r²SCAN gives Ca2Ag4InAl3 (P-4m2) a shear modulus G of 20.8 GPa, a Young's modulus of 56.4 GPa, a Poisson's ratio of 0.36, a theoretical density of 5.46 g cm⁻³, a modulus of hydrostatic compression of 65.2 GPa and an elastic anisotropy (universal index) of 0.49.
r2SCAN+U shifted to the HSE06 gap predicts that Ce2MnO4 (Fd-3m) has a direct absorption coefficient at 589 nm of 1.7 per μm and a maximum theoretical PV efficiency for a 0.5-micrometer-thick absorber (direct absorption only) of 22.1 %.
r²SCAN gives TbOsGa3 (Pm-3m) an average volume per atom of 17.4 A^3/atom. Experiment gives it a volume of 17.54 Å³/atom (diffraction).
r²SCAN predicts that Rh2FeSn (Fm-3m) has a magnetic moment per atom of 0.00 Bohr magnetons per atom. In experiments on Rh2FeSn (I4/mmm), the saturation moment per atom is 0.925 μB.
r²SCAN predicts that Y4Pd2Ga5 (P2/m) has a real part of the dielectric function at 633 nm of -6.4 and an optical dielectric constant (imaginary part, 633 nm) of 15.
r2SCAN+rVV10 shifted to the HSE06 gap gives KLaPuBr6 (P-31c) a computed absorption threshold measured from the band-gap energy of 0.01 eV, an absorption threshold for vertical transitions at α = 10 μm⁻¹ of 1.59 eV, a direct absorption coefficient at 589 nm of 12 per μm and a maximum theoretical PV efficiency for a 0.5-micrometer-thick absorber (direct absorption only) of 29.9 %.
r2SCAN shifted to the HSE06 gap gives CaHfO3 (calcium hafnate) (I4/mcm) a RI at 589 nm (polarization ⊥ c) of 1.98 and a refractive index for 589 nm light polarised parallel to the c-axis of 2.01.
r²SCAN predicts that Sc4InSbN2 (P-6m2) has a formation enthalpy of -1.37 eV/atom.
r²SCAN predicts that Ba2ZnIn3Sn4 (P-4m2) has an ωp of 4.53 eV, a r.m.s. Fermi speed of 9.83 ×10⁵ m/s, a ρ0λ product of 26.5 ×10⁻¹⁶ Ω m², a plasma frequency along the direction where it is lowest of 1.08 eV, a maximum plasma energy ħω_p of 5.49 eV and a resistivity–mean free path product along the best axis of 18.5 ×10⁻¹⁶ Ω m².
HSE gives AcSbO2Se (Cmcm) a computed minimum direct band gap of 3.20 eV, a computed electronic band gap Eg with SOC included of 3.00 eV and a computed lowest direct bandgap including spin-orbit interaction of 3.09 eV.
r2SCAN+rVV10 gives BaInN (C2/m) a mean Bader basin volume V_Bader of Ba of 28.9 Å³, a mean Bader basin volume V_Bader of In of 34.3 Å³ and a mean Bader basin volume V_Bader of N of 16.4 Å³.
r2SCAN shifted to the HSE06 gap gives K3MnSc2S6 (C2/m) a computed absorption threshold measured from the band-gap energy of 0.02 eV, an absorption threshold for vertical transitions at α = 10 μm⁻¹ of 2.70 eV, a direct absorption coefficient at 589 nm of 4.1 per μm and a maximum theoretical PV efficiency for a 0.5-micrometer-thick absorber (direct absorption only) of 23.7 %.
r2SCAN+rVV10 predicts that CuC2O2N2H10Cl2 (P-1) has a mean Cu spin magnetic moment including the spin polarization it induces of 1 μB.
r²SCAN gives Th3As2N2 (C2/m) a mean Bader basin volume V_Bader of Th of 21.3 Å³, a mean Bader basin volume V_Bader of As of 32.6 Å³ and a mean Bader basin volume V_Bader of N of 14.5 Å³.
r²SCAN predicts that LaFe2Ga (Pmma) has a local magnetic moment on La of -0.19 μB and a local magnetic moment on Ga of -0.09 μB.
r²SCAN predicts that Hf3Zr3AlSb2 (P-62m) (remark: metallic, and in good metals electrons carry most of the heat) has a B/G of 2.01, a speed of longitudinal sound waves of 4.62 km s⁻¹, a transverse elastic wave velocity vt of 2.53 km s⁻¹, an average sound velocity of 2.82 km s⁻¹, a T_Debye of 300 K and an amorphous limit of the lattice thermal conductivity of 0.69 W/m·K.
HSE gives Tl2AgAlCl6 (P-3m1) a computed minimum direct band gap of 4.65 eV, a computed electronic band gap Eg with SOC included of 4.33 eV and a computed lowest direct bandgap including spin-orbit interaction of 4.39 eV.
r2SCAN+U predicts that CaMnTi2O6 (P42mc) has a n(Mn 3d) per atom summed over filled states of 5.2, a centre of gravity of the occupied Mn 3d states with respect to the top of the valence band of -2.58 eV, a n(Ti 3d) per atom summed over filled states of 1.9, a centre of gravity of the occupied Ti 3d states with respect to the top of the valence band of -4.33 eV, a n(O 2p) per atom summed over filled states of 5.1 and a centre of gravity of the occupied O 2p states with respect to the top of the valence band of -3.48 eV.
r²SCAN gives Ti3Sb (Pmmn) a magnetic moment per atom of 0.00 Bohr magnetons per atom.
r²SCAN gives RbLi2Ga2(BO3)3 (P2/c) a mh* (∥ b) of 8.2 m_e.
r2SCAN+rVV10 gives KLaS2 (potassium lanthanum sulfide) (R-3m) a band-gap shift per unit pressure of -38.3 meV/GPa, a computed band-gap deformation potential dE_g/d ln V of 1.59 eV, a computed volume deformation potential of the minimum direct band gap of 1.95 eV and a modulus of hydrostatic compression of 41.5 GPa.
r²SCAN predicts that Bi2CdO6 (P321) has a mh* (ab plane) of 6.6 m_e and a c-axis hole effective mass of 6.5 m_e.
r²SCAN predicts that Y5Ni2Ge (I4/mcm) has a bare conduction-electron plasma energy Ep of 2.05 eV, a lowest plasmon energy of 13.53 eV, a plasmonic quality factor −ε1/ε2 at 633 nm of 0.18, a percentage of solar radiation absorbed by an opaque slab of 44 %, a fraction of daylight transmitted by a 10-nm-thick film of 30 % and a width of the hyperbolic frequency range of 0.00 eV.
r2SCAN+U shifted to the HSE06 gap gives MgCr2Sb2(PO4)4 (P-1) an absorption threshold for vertical transitions at α = 1 μm⁻¹ of 3.65 eV, a computed absorption threshold measured from the band-gap energy of 0.16 eV, an absorption threshold for vertical transitions at α = 10 μm⁻¹ of 5.75 eV, a direct absorption coefficient at 589 nm of 0.00 per μm and a maximum theoretical PV efficiency for a 0.5-micrometer-thick absorber (direct absorption only) of 0.7 %.
r2SCAN+rVV10 gives Na2UTiTe4 (P2/m) a formation enthalpy of -1.05 eV/atom.
r2SCAN+rVV10 predicts that SrCl6F2 (P-1) has an effective electron mass in the b direction of 0.17 m_e and an electron effective mass at 11° from the normal to the bc plane of 30 m_e.
r2SCAN+rVV10 predicts that Rb2AuSbS4 (Pbcm) has a me* along c of 0.30 m_e, an effective electron mass in the b direction of 1.1 m_e and an electron effective mass along the a axis of 1.6 m_e.
r²SCAN gives Ti3Ni4Zn2 (P-3m1) a shear modulus G of 49.8 GPa, a Young's modulus of 136 GPa, a Poisson's ratio of 0.36, a theoretical density of 7.38 g cm⁻³, a modulus of hydrostatic compression of 164 GPa and an elastic anisotropy (universal index) of 4.4.
r²SCAN gives Cs2Zn3RhF12 (R-3m) a n(F 2p) per atom summed over filled states of 5.7 and an occupied F 2p band center relative to the Fermi level of -3.57 eV.
r²SCAN predicts that Ca3MgRh8 (R3m) has a spectral reflectance R(λ) at 450 nm of 63 %, a spectral reflectance R(λ) at 550 nm of 67 %, a spectral reflectance R(λ) at 633 nm of 75 % and a spectral reflectance R(λ) at 650 nm of 76 %.
r²SCAN predicts that Ti3Ni3Rh (P63/m) has an absolute value of the nuclear quadrupole coupling constant of nickel of 21.6 MHz, a highest nuclear quadrupole resonance frequency of nickel of 11.5 MHz, a Vzz(Rh) of -1.16 ×10²¹ V/m² and a rhodium electric field gradient (EFG) asymmetry parameter of 0.00.
r2SCAN+rVV10 shifted to the HSE06 gap predicts that CuC2N3 (Cmcm) has an index of refraction for a-polarized light (589 nm) of 1.75, a refractive index at 589 nm for light polarized along b of 1.86 and a refractive index for 589 nm light polarised parallel to the c-axis of 2.74.